* B1 AgBr: DFT-r2SCAN calculated lowest direct bandgap 3.190 eV; vs experiment: AgBr (phase not stated): smallest direct gap = 4.44 eV (4.2 K, exciton peak plus binding energy, optical absorption)
* Ruddlesden–Popper Sr3Ti2O7 [I4/mmm]: DFT-r2SCAN calculated lowest direct bandgap 2.622 eV
* InGaO3 [R3c]: rSCAN calculated lowest direct bandgap 2.147 eV; vs experiment: InGaO3 (β-Ga2O3 type, C2/m): band gap = 3.3 eV (approximate)
* HfSiO4 [I41md]: DFT-HSE06 calculated lowest direct bandgap 5.097 eV
* BaGa2As2 [P21/c], -1.5% equibiaxial strain in (010): HSE06@PBE calculated lowest direct bandgap 1.882 eV
* rutile (TiO2), -3% equibiaxial strain in (001): GW (G₀W₀@PBE) calculated lowest direct bandgap 3.307 eV; vs experiment: unstrained TiO2 (rutile, P42/mnm): smallest direct gap = 3.2 eV
* CdV2O6 [Fm-3m]: r²SCAN+rVV10 calculated lowest direct bandgap 0.243 eV
* w-InN: PBEsol0 calculated lowest direct bandgap 1.024 eV; vs experiment: band gap = 0.7 eV (approximate)
* InGaAlN3 [P3m1]: RPBE calculated lowest direct bandgap 0.564 eV
* Li2TaNbO6 [R-3], +0.8% equibiaxial strain in (0001): HSE06@PBE calculated lowest direct bandgap 4.891 eV
* YSc2AlN4 [Cm], -1.5% equibiaxial strain in (100): r²SCAN+rVV10 calculated lowest direct bandgap 1.672 eV
* K2TaPO6 [Fm-3m]: DFT-r2SCAN calculated lowest direct bandgap 3.331 eV
* ordered AlAs0.5P0.5 [P3m1]: DFT-PBEsol calculated lowest direct bandgap 1.861 eV
* HfSnS4 [P-3m1], -0.8% biaxial strain in the (0001) plane: HSE06@PBE calculated lowest direct bandgap 2.473 eV
* ordered In0.75Ga0.25P [R3m], ε_biax = -2.4% in the (0001) plane, all other strains zero: DFT-PBEsol calculated lowest direct bandgap 0.658 eV; vs experiment: In0.75Ga0.25P (P63mc): band gap = 1.6 eV (nanostructure, 10 K, photoluminescence assigned to band-to-band emission)
* PbTiO3 [P63/mmc]: DFT-PBE calculated lowest direct bandgap 2.114 eV